First-principles data

beta-pyrochlore CsW2O6 was studied in DFT (PBE), where its volume equals 15.8 Å³ per atom.

LiAlTi2O6 (Pmm2) (under 3 GPa pressure) was studied in DFT (PBE) (remark: doubtful), where its average electron effective mass equals 2.35 m_e.

TlS2VO8 (P-1) was studied in PBE+U, where its total magnetic moment per atom equals 0.17 μB/atom.

A sheet of AlCl3 (+1% biaxial strain in its plane) was studied in DFT (PBEsol), where its minimum optical phonon frequency ω_min at the Γ point (imaginary modes negative) equals 105.9 cm^-1.

Y2BiNbO7 (Imma) was studied in BLYP, where its average electron effective mass equals 0.77 m_e.

CsKFe4As4 (Cmmm) (uniaxial strain ε = -1.5% along [100]) was studied in MACE-MPA-0 (machine-learned potential), where its strain-induced change in total energy equals 1.329 meV atom⁻¹ and its stress along the uniaxial loading direction (positive for tension) equals -1.351 GPa.

NaLiAs2Se4 (Cm) ([010] axis strained by +2%, remaining dimensions unchanged) was studied in HSE06 hybrid DFT, where its computed E_gap equals 0.87 eV.

Within r2SCAN meta-GGA, ordered W0.25Mo0.75N (P2/m) is found to have a density of states within about 0.2 eV of the Fermi energy of 0.439 states/eV per atom.

LaYSc2O6 (P3m1) was studied in LAK, where its volume equals 13.4 Å³ per atom.

SrCaTiMnO6 (Pmmm) (-0.75% biaxial strain parallel to (001)) was studied in DFT (PBEsol) (remark: doubtful: the gap is so narrow that the bands may be crossed or inverted), where its computed E_gap equals 0.07 eV.

GdFeO3-type LaTiO3 was studied in DFT-LDA, where its volume equals 11.7 Å³ per atom. In experiments on LaTiO3 (Pnma), the volume is 12.52 Å³/atom (diffraction).

Al3TaO7 (C2221) was studied in HSE06@PBE, where its computed direct gap Eg,dir equals 4.718 eV.

Within DFT (PBEsol), Al4NPAs2 (P-42m) is found to have a volume of 18.4 Å³ per atom.

Within DFT (PBEsol), NiSnSb2 (R3m) is found to have a density of states within about 0.2 eV of the Fermi energy of 0.627 states/eV per atom and an average vF of 5.657 10⁵ m/s.

A sheet of Si2AsP (+1% biaxial strain in its plane) was studied in DFT (PBE) (remark: doubtful), where its conduction band minimum below the vacuum level equals 3.93 eV.

WTeO6 (P4/mmm) was studied in r2SCAN meta-GGA, where its bulk modulus B0 equals 236 GPa.